rev-vdW-DF2 gives CsCl-type RuSi (Pm-3m) a V/N of 13 Å3/atom.
vdW-DF3-opt1 predicts that InSnSb (P3m1) has a V/N of 29 Å3/atom.
r²SCAN predicts that YSi2 (P6/mmm) has a V/N of 19 Å3/atom. As measured, it has a volume of 17.71 Å³/atom (diffraction).
r²SCAN predicts that Na2AlGaSe4 (I-4) has a V/N of 26 Å3/atom.
PET-MAD-S 1.6+D3(BJ) (machine-learned potential) gives InSbS3 (C2/m) a V/N of 24 Å3/atom.
rSCAN predicts that CaY2InN (P4/mmm) has a V/N of 23 Å3/atom.
r²SCANh predicts that BaB2SnO6 (R-3) has a V/N of 13 Å3/atom.
rev-vdW-DF2 gives Ba2V2O7 (C2/m) a V/N of 18 Å3/atom.
HSE06+D3(BJ) gives C6Br4O6Ru2 (C2/m) (at 2 GPa) a V/N of 17 Å3/atom.
HSE06 predicts that Au2PdSn (R3m) has a V/N of 20 Å3/atom.
HSE06 gives BeCu2SnTe4 (I-42m) a V/N of 27 Å3/atom.
LDA predicts that Ca4O3 (P-43m) has a V/N of 20 Å3/atom.